Simulation summary

In the lab, W0.5Mo0.5S2 (R3m) shows a band gap of 2.2 eV (nanostructure, 1 layer, 295 K, scanning tunnelling spectroscopy). According to WC, ordered W₀.₅Mo₀.₅S₂ (R3m) has a calculated widest gap near the Fermi level of 0.762 eV and a calculated gap between filled and empty levels of 0.762 eV.
At the PBEsol+D3 level, a neutral missing B atom (v_B) (site 3 of 5) in GaB₅As₆ (Cm) (36 atoms/cell) shows a calculated widest gap near the Fermi level of 0.289 eV and a calculated gap between filled and empty levels of 0.000 eV.